hybrid DFT (HSE06) predicts that Sn₂GeTe₃ (Immm) has a calculated band gap of 0.29 eV.
DFT (PBEsol) gives CdHgGe2P3As (P1) a volume of 22.8 Å³/atom.
DFT (LDA) gives C7H3F2P (P21/m) (remark: doubtful: it includes the strain energy of another functional's geometry) a formation energy of -0.13 eV/atom.
DFT (r2SCAN) predicts that NbPtCo2 (Amm2) (remark: doubtful) has a formation energy of -0.29 eV/atom.
DFT (r2SCAN) predicts that the Mg-Y-Sn compound Mg₃Y₄Sn (R3̄m) has a volume of 26.9 Å³/atom.
DFT (r2SCAN) predicts that Cu₃AsSeS₃ (Amm2) has a volume of 18.9 Å³/atom.
DFT (PBEsol) gives ordered SnCd₃S₃.₅Se₀.₅ (P3m1) a calculated band gap of 0.88 eV.
DFT (r2SCAN) gives RhSbTe (Pmn21) a volume of 23.1 Å³/atom.
hybrid DFT (HSE06) predicts that Ca₃PSb (Pmmn) (lattice parameters set to Sr₃PSb values) has a calculated smallest direct gap of 1.440 eV and a median energy of the optical transitions of 3.685 eV.
DFT (LDA) predicts that ordered ZnSe₀.₁₂₅Te₀.₈₇₅ (Pmm2) has a hole mass (harmonic mean over directions) of 0.205 m_e.
SevenNet-0 (machine-learned potential) gives delafossite ScCuO₂ (R3̄m) a shear modulus (Hill average) of 42.85 GPa, a Young's modulus (Hill average) of 115.9 GPa, an elastic constant C11 of 181.1 GPa, an elastic constant C12 of 72.57 GPa, an elastic constant C13 of 96.88 GPa and an elastic constant C33 of 342.5 GPa.
DFT (r2SCAN) gives Al8PAs3Sb4 (C2) (-1.5% uniaxial strain along [010]) a longest distance from Sb to its first shell of neighbours of 2.672 Å and a mean transverse strain of 0.498 %.
rVV10+SOC predicts that SrGe2Te3 (P-3m1) has an electron effective mass of 0.15 m_e.
r²SCAN+rVV10 predicts that Ca₆Cd₂N (calcium cadmium nitride) (Fm3̄m) (remark: doubtful) has a density of states within about 0.2 eV of the Fermi level of 0.718 states/eV per atom.
DFT (LDA) gives the Ti-V-Mo compound Ti₂VMo₂ (R3̄m) (under 6 GPa) a density of states within about 0.2 eV of the Fermi level of 1.253 states/eV per atom.
DFT (PBEsol) predicts that AlYAu2 (Fm-3m) has a formation energy of -0.74 eV/atom.
DFT (r2SCAN) predicts that molybdenum monoboride (I4₁/amd) has a volume of 10.3 Å³/atom. Measurements on MoB (I41/amd) find a volume of 10.23 Å³/atom (diffraction).
PET-OMat-S (machine-learned potential) predicts that MnCo7 (Im-3m) has a volume of 11.3 Å³/atom.
LDA+U predicts that FeBi2O6 (Pnnm) (at 10 GPa) has a calculated band gap of 0.00 eV.
DFT (PBEsol) predicts that the Ta-Co-Al compound TaCoAl₅ (P4/mmm) has a formation energy of -0.31 eV/atom.
GFN1-xTB (tight binding) predicts that W3MoS8 (Imm2) (at 8 GPa) has a volume of 15.6 Å³/atom.
DFT (PBEsol) gives the Zn-Bi compound Zn₃Bi₂ (P3̄m1) a volume of 23.4 Å³/atom.
DFT (PBEsol) predicts that Rb₂BaCd₂S₄ (rubidium barium cadmium sulfide) (C2/m) has a volume of 29.8 Å³/atom.
optB88-vdW gives ordered Cs₀.₅Na₁.₅S (P4̄m2) a calculated band gap of 1.59 eV.
SevenNet-l3i5 (machine-learned potential) predicts that GeSi7 (R-3m) (+2.4% biaxial strain in the (0001) plane, other dimensions held) has an energy relative to the unstrained cell of 11.38 meV/atom and a mean in-plane stress, positive in tension of 3.087 GPa.
DFT (r2SCAN) gives 21R-silicon carbide (+6.75% [11̄00]/[112̄0] shear strain) a hole mass (harmonic mean over directions) of 0.603 m_e, an energy relative to the unstrained cell of 30.44 meV/atom and a shear stress of 13.97 GPa. Experiment gives unstrained SiC (α, hexagonal, P63mc) a hole mass of 1 m_e.
DFT (r2SCAN) predicts that ordered Zr₂FePtSb₀.₅As₁.₅ (C2) has a shortest distance from As to its first shell of neighbours of 2.525 Å and a longest distance from As to its first shell of neighbours of 3.293 Å.
HSE06+D3 gives PoBiBr (P3m1) (uniaxial [112̄0] strain of +2%) a volume of 36.2 Å³/atom.
hybrid DFT (HSE06) gives the Ta-Ru-Cu-Pt compound TaRuCu₃Pt (Cc) a density of states within about 0.4 eV of the Fermi level of 0.521 states/eV per atom.
DFT (PBEsol) gives RbInP (rubidium indium phosphide) (C2/m) a volume of 28.2 Å³/atom.
PET-OMAD-S (machine-learned potential) predicts that Na₂AgBiS₄ (sodium silver bismuth sulfide) (P2) has a shear modulus (Hill average) of 17.52 GPa, a Young's modulus (Hill average) of 44.86 GPa, a highest zone-centre vibration of the computed cell of 300.5 cm⁻¹, a Poisson's ratio (Hill average) of 0.280, a longitudinal speed of sound in a polycrystal of 3.482 km/s and a transverse speed of sound in a polycrystal of 1.924 km/s.
DFT (r2SCAN) gives V₃NbAl₂N₂ (vanadium niobium aluminum nitride) (P3m1) (-3% biaxial strain parallel to (112̄0)) a volume of 11.7 Å³/atom.